monoclinic ordered PtGe0.125Si0.875 [Pm], +3% shear deformation between [100] and [001]
functional: DFT (PBEsol)
average nearest-neighbor distance ⟨dNN⟩: 2.423 Å
shortest Ge nearest-neighbour distance: 2.460 Å
maximum first-shell Ge–neighbour separation r_max: 2.898 Å

Al3NAs2 [I-4m2]
functional: DFT (r2SCAN)
lowest optical-branch frequency at the BZ center (negative for an imaginary mode): 93.41 cm-1

Mg3Cd3Zn2O8 [Pmm2], +1.5% biaxial strain in the (001) plane
functional: DFT (r2SCAN)
a: 3.150 Å
cell parameter along the b axis: 9.013 Å
lattice parameter c: 6.272 Å
density ρ: 6.237 g cm⁻³
average nearest-neighbor distance ⟨dNN⟩: 2.141 Å
shortest Mg nearest-neighbour distance: 2.089 Å

rhombohedral ordered Sc0.5Ga0.5N [R-3m]
functional: DFT (PBEsol)
Hill shear modulus: 103.9 GPa
E_Hill: 269.2 GPa
elastic tensor component C11: 426.8 GPa
elastic tensor component C12: 138.2 GPa
elastic tensor component C13: 103.7 GPa

tetragonal Ag3Au5 [I4/mmm], biaxially strained by +1% in the (110) plane
functional: SevenNet-l3i5 (machine-learned potential)
strain-induced change in total energy: 0.710 meV per atom
mean in-plane stress σ∥ (positive = tensile): 0.593 GPa

tetragonal ordered W0.75Mo0.25O3 [P4]
functional: DFT (PBEsol)
remark: doubtful
CBM effective mass: 0.24 mₑ

ZrGeO4 [I-4m2], at 6 GPa
functional: DFT (r2SCAN)
CBM effective mass: 0.60 mₑ

tetragonal Ir2RhAl3 [P4/mmm]
functional: PET-OMat-S (machine-learned potential)
Hill shear modulus: 101.7 GPa
E_Hill: 263.5 GPa
elastic tensor component C11: 323.8 GPa
elastic tensor component C12: 159.9 GPa
elastic tensor component C13: 162.4 GPa
elastic tensor component C33: 313.4 GPa

monoclinic ordered W0.25Mo0.75Se0.5Te1.5 [Pm], biaxially strained by +0.5% in the (001) plane
functional: rev-vdW-DF2
a: 6.045 Å
cell parameter along the b axis: 3.495 Å
lattice parameter c: 13.85 Å
density ρ: 7.916 g cm⁻³
average nearest-neighbor distance ⟨dNN⟩: 2.642 Å
shortest Se nearest-neighbour distance: 2.546 Å

CuPt-type GaAs0.5Sb0.5, uniaxially strained by +1.5% along [0001]
functional: DFT (PBEsol)
electronic DOS in a window of about ±0.2 eV centered on the Fermi energy: 0.024 states/eV per atom
strain-induced change in total energy: 1.854 meV per atom
uniaxial stress (tension positive): 1.603 GPa

hexagonal ScMn6Ge6 [P6/mmm]
functional: DFT (PBE)
magnetization M: 0.9 μB/atom

AlGa2Sb3Te9, ultrathin sheet
functional: DFT (PBEsol)
formation energy: -0.1 eV per atom

tetragonal MnCo2Pd [P4mm]
functional: DFT (LDA)
magnetization M: 1.8 μB/atom

hexagonal ScNi5 [P6/mmm], uniaxially strained by -0.8% along [0001]
functional: DFT (PBE)
average lateral strain: 0.203 %

PbCl2-type barium fluoride
functional: MS2
calculated band gap: 7.3 eV
expt.: BaF2 (cubic fluorite, Fm-3m): band gap = 11.0 eV

trigonal SnZnSeTe [P3m1]
functional: DFT (PBE)
CBM effective mass: 0.33 mₑ

orthorhombic ordered FeAs0.5Sb0.5 [Amm2], biaxially strained by +2% in the (001) plane
functional: DFT (PBEsol)
volume per atom: 15 Å3/atom

MgHg3S3Se [Pm]
functional: GLLB-SC
CBM effective mass: 0.08 mₑ

tetragonal LiH2N, biaxially strained by -3% in the (110) plane
functional: DFT (r2SCAN)
volume per atom: 8 Å3/atom
expt.: unstrained LiH2N (I-4): volume = 8.13 Å³/atom (diffraction)

cubic ordered Mn3Al0.5Ga0.5C [Fm-3m]
functional: DFT (PBE)
spin polarisation near the Fermi level: -38.47 %
maximum local spin moment: 1.336 μB

orthorhombic Ag4CuNiIn2 [Pmm2]
functional: DFT (r2SCAN)
electronic DOS in a window of about ±0.2 eV centered on the Fermi energy: 0.368 states/eV per atom

trigonal Ga2AlNAs2 [P3m1]
functional: DFT (r2SCAN)
remark: without LO-TO splitting
highest optical phonon frequency at Γ: 571 cm-1

orthorhombic gold dioxide (AuO2) [Cmcm]
functional: MACE-MPA-0 (machine-learned potential)
remark: doubtful: it includes the strain energy of another functional's geometry
formation energy: 0.1 eV per atom

MnFeNi6 [P4/mmm], +3% uniaxial strain along [001], other dimensions held
functional: DFT (PBE)
electronic DOS in a window of about ±0.2 eV centered on the Fermi energy: 0.720 states/eV per atom
spin polarisation near the Fermi level: -34.47 %
maximum local spin moment: 3.156 μB

MgO [Pm-3n], -1% biaxial strain in the (001) plane
functional: PBE0
calculated minimum direct energy gap: 5.137 eV
expt.: unstrained MgO (Fm-3m): band gap = 7.8 eV

orthorhombic ZnGa4 [Ccce]
functional: DFT (PBEsol)
formation energy: 0.0 eV per atom

Ta3RuS7Se [P3m1]
functional: PBE+D3(BJ)
electronic DOS in a window of about ±0.4 eV centered on the Fermi energy: 0.623 states/eV per atom

TaWAl6 [C2/m]
functional: PET-MAD-S 1.6 (machine-learned potential)
formation energy: -0.3 eV per atom

rhombohedral HfZr4C2O3 [R-3m]
functional: DFT (PBE)
density ρ: 8.118 g cm⁻³
average nearest-neighbor distance ⟨dNN⟩: 2.276 Å
a: 3.298 Å
lattice parameter c: 40.10 Å
avg. NN distance at the O site (6 neighbors): 2.363 Å

monoclinic ordered Hf0.25Zr0.375Ti0.375N [P2/m], biaxially strained by -3% in the (001) plane
functional: vdW-DF-cx
volume per atom: 10 Å3/atom

alpha-PbO2-type tin dioxide [Pbcn], uniaxially strained by -1.5% along [100]
functional: mBJ
calculated minimum direct energy gap: 2.983 eV
expt.: SnO2 (Pbcn): band gap = 3.74 eV (film, optical transmission)

trigonal ordered SnS1.5Se0.5 [P3m1], biaxially strained by -1.5% in the (11-20) plane
functional: PET-OMat-S+D3(BJ) (machine-learned potential)
volume per atom: 23 Å3/atom